Computed values

Within HSE, Ru5Al6 (Immm) is found to have a V/N of 14 A^3/atom.
tetragonal CuO (P4_2/mmc) ((110) plane strained biaxially by +0.75%) was studied in optB86b-vdW, where its V/N equals 11 A^3/atom. When unstrained CuO (C2/c) is measured, the volume is 10.11 Å³/atom (diffraction).